| Compound | Space group | Case | Functional | Result | expt. |
|---|---|---|---|---|---|
| paraelectric lithium metaniobate | - | - | r²SCAN | shear modulus 103 GPa; tensile modulus 253 GPa | LiNbO3 (R3c): shear modulus = 68 GPa, Young's modulus = 170 GPa |
| MgHfSe$_{3}$ | R$\bar{3}$ | Cu$_{\mathrm{i}}$ | r2SCAN+rVV10 | ΔV on adding one Cu atom 3.7 Å³; total magnetic moment of the cell with one extra Cu atom relative to the pristine cell 0.00 μB | - |
| Cd$_{3}$TeSe$_{2}$ | I$\bar{4}$m2 | - | HSE06 | calculated band gap 1.36 eV | - |
| Rb$_{2}$CoTe$_{3}$O$_{12}$ | P$\bar{1}$ | - | r2SCAN+U | shear modulus 28 GPa; tensile modulus 73 GPa | - |
| BiHf8Zr7O32 | Cmm2 | - | r²SCAN | magnetic moment 0.00 Bohr magnetons per atom | - |
| MgCuGe | P4/nmm | (101) surface | r²SCAN | work function φ 3.58 eV | - |
| LiMgMnIn12Ga2As16 | C2 | - | r2SCAN+rVV10 | atomic volume 26.3 Å³/atom | - |
| Ca$_{2}$Rh$_{2}$Hg | Immm | neutral V$_{\mathrm{Ca}}$ | r²SCAN | vacancy-induced change in total magnetic moment -2.46 μB | - |
| ZnBePN$_{3}$(100) surface | Cc | - | r²SCAN | surface energy per unit area 1.41 J/m2 | - |
| Zr$_{2}$O$_{3}$Se | P4/nmm | - | r2SCAN+rVV10 | magnetic moment 0.00 Bohr magnetons per atom | - |
| Fe$_{2}$Co | P$\bar{3}$m1 | - | r²SCAN | shear modulus 114 GPa; tensile modulus 287 GPa | - |
| anhydrous magnesium sulfate | C2/m | - | r2SCAN+rVV10 | bulk modulus K 104 GPa | MgSO4 (Cmcm): bulk modulus = 64.11 GPa (neutron powder diffraction to 6.4 GPa at room temperature) |
| NaLi$_{3}$Cd$_{2}$In$_{4}$S$_{10}$ | P2$_{1}$ | start: r²SCAN | GW (G₀W₀@r2SCAN) | calculated band gap 3.52 eV | - |
| MnIn$_{18}$Ga$_{17}$As$_{35}$Se | Pm | - | r2SCAN+rVV10 | formation enthalpy -0.38 eV/atom | - |
| Ac$_{6}$O$_{5}$I$_{6}$ | Pmm2 | - | r2SCAN+rVV10 | formation enthalpy -2.87 eV/atom | - |
| Ni6Sc2O9 | P-31m | - | r2SCAN+U | calculated E$_{g}$ (direct) 3.94 eV | - |
| Na2IrN | P3121 | - | r²SCAN | atomic volume 17.5 Å³/atom | - |
| PbZr$_{3}$O$_{2}$ | P6$_{3}$/mmc | - | r²SCAN | atomic volume 15.9 Å³/atom | - |
| Sc$_{2}$Ga$_{4}$O$_{9}$(11$\bar{2}$2) surface | P6$_{3}$/mcm | - | r²SCAN | surface energy per unit area 1.28 J/m2 | - |
| Ba$_{2}$MoO$_{4}$ | I4/mmm | - | r²SCAN | bulk modulus K 125 GPa | - |
| Ba$_{4}$Zn$_{2}$O | P4/mmm | - | r²SCAN | magnetic moment 0.00 Bohr magnetons per atom | - |
| K2PdSi5S12 | P4/nbm | P on S's site | the study of a defect (r2SCAN, against HSE06's band edges, with one trapped carrier's self-interaction removed) | defect formation energy at mid-gap under the most favorable growth conditions 1.61 eV; acceptor PL peak energy 1.65 eV | - |
| A15 Mo3Ga | Pm-3n | - | r²SCAN | bulk modulus K 244 GPa | - |
| Sr$_{2}$IrSi | R3m | - | r2SCAN+rVV10 | atomic volume 31.0 Å³/atom | - |